tetragonal ScPt3Al2 (space group P4/mmm, no. 123), cell parameters taken from ScIr3Al2; HSE06 hybrid DFT; calculated bandgap energy: 0.0 eV
tetragonal Zr4AgGa (space group I422, no. 97); HSE06 hybrid DFT; calculated bandgap energy: 0.0 eV
SnBi4S7 (space group P-3m1), -2.4% uniaxial strain along [11-20]; HSE06 hybrid DFT; calculated bandgap energy: 1.1 eV
rhombohedral Ba2IrCu (space group R3m, no. 160), -0.75% biaxial strain parallel to (0001); HSE06 hybrid DFT; calculated bandgap energy: 0.0 eV
rhombohedral HgZn4SSe4 (space group R3m, no. 160); optB86b-vdW; calculated bandgap energy: 0.2 eV
orthorhombic InAl2N3 (space group Imm2, no. 44); r2SCAN meta-GGA; calculated bandgap energy: 2.2 eV
VNi2Zn (space group P4/mmm); DFT (PBEsol); calculated bandgap energy: 0.0 eV
tetragonal MgS (space group P4_2/mnm, no. 136), +2% equibiaxial strain in (110), other strain components zero; HSE06 hybrid DFT; calculated bandgap energy: 4.2 eV
trigonal PtSeTe (space group P3m1, no. 156); optB88-vdW; calculated bandgap energy: 0.0 eV
tetragonal Mg2AuAg (space group I-4m2, no. 119); r2SCAN meta-GGA; calculated bandgap energy: 0.0 eV
monoclinic ordered AlP0.625Sb0.375 (space group Pm, no. 6), +2.25% biaxial strain parallel to (010); HSE06 hybrid DFT; calculated bandgap energy: 0.9 eV
monoclinic Zn2As2O7 (space group C2/c, no. 15); r2SCAN meta-GGA (remark: doubtful: two programs disagree under PBEsol); calculated bandgap energy: 2.8 eV
orthorhombic PbZnSnTe3 (space group Imm2, no. 44); HSEsol; calculated bandgap energy: 0.0 eV
orthorhombic Ag8CuNi (space group Cmmm, no. 65), +1.5% biaxial strain parallel to (001); r2SCAN meta-GGA; calculated bandgap energy: 0.0 eV
trigonal Hf2Ti2CN3 (space group P-3m1, no. 164); HSE06 hybrid DFT; calculated bandgap energy: 0.0 eV
rhombohedral ordered HgSe0.4Te0.6 (space group R3m, no. 160), cell parameters taken from Cd5Se2Te3; HSE12s+SOC; calculated bandgap energy: 0.0 eV
tetragonal ScGaAlN3 (space group I4mm, no. 107), 4 GPa; TASK; calculated bandgap energy: 1.6 eV
tetragonal Ni2CuAl (space group I4/mmm, no. 139), +0.5% biaxial strain parallel to (001); HSE06 hybrid DFT; calculated bandgap energy: 0.0 eV
La3RuZn2 (space group P4/mmm), -2.4% biaxial strain in the (001) plane, other dimensions held; r2SCAN meta-GGA; calculated bandgap energy: 0.0 eV
TeAsBr (space group P3m1); DD-r2SCANH; calculated bandgap energy: 1.5 eV
ε-TaN (space group P-62m, no. 189), 6 GPa; r2SCAN+SOC; calculated bandgap energy: 0.0 eV; vs measured: TaN (ε, hexagonal, P-62m) at ambient pressure: band gap = 0 eV (a metal, no gap)
hexagonal Mg2CoSn (space group P6_3/mmc, no. 194), -1% [11-20] uniaxial strain; v2-sregTM; calculated bandgap energy: 0.0 eV
tetragonal Li2NaTaS4 (space group P-42m, no. 111), +4.5% equibiaxial strain in (001), other strain components zero; GW (G0W0@HSE06); calculated bandgap energy: 6.1 eV
ScAlSe2O6F2 (space group Pm); HSE06 hybrid DFT; calculated bandgap energy: 5.2 eV
monoclinic Li2CdSnSe2Te2 (space group C2, no. 5); HSE06 hybrid DFT; calculated bandgap energy: 1.9 eV
orthorhombic InAlAsSb (space group Pmm2, no. 25); HSE06 hybrid DFT; calculated bandgap energy: 0.8 eV
orthorhombic SrMgGe (space group Pnma, no. 62), cell parameters taken from SrMgSi; HSE12; calculated bandgap energy: 0.5 eV
tetragonal Cu2InGaSe4 (space group I-42m, no. 121); rMS-RPBEl; calculated bandgap energy: 0.0 eV
tetragonal AgInGeSe4 (space group I-4, no. 82), +1.5% [001] uniaxial strain; r2SCAN-L; calculated bandgap energy: 1.2 eV; vs measured: unstrained AgInGeSe4 (tetragonal): band gap = 1.58 eV
tetragonal BNbO4 (space group I-4, no. 82), cell parameters taken from BVO4; PBEsol+DMFT; calculated bandgap energy: 5.7 eV
AgAlSe2 (space group P-4m2); DFT-LDA; calculated bandgap energy: 0.6 eV; vs measured: AgAlSe2 (I-42d): band gap = 2.7 eV (powder, diffuse reflectance)
SrY2P (space group R-3m), on the lattice of CaY2P; HSE06 hybrid DFT; calculated bandgap energy: 0.0 eV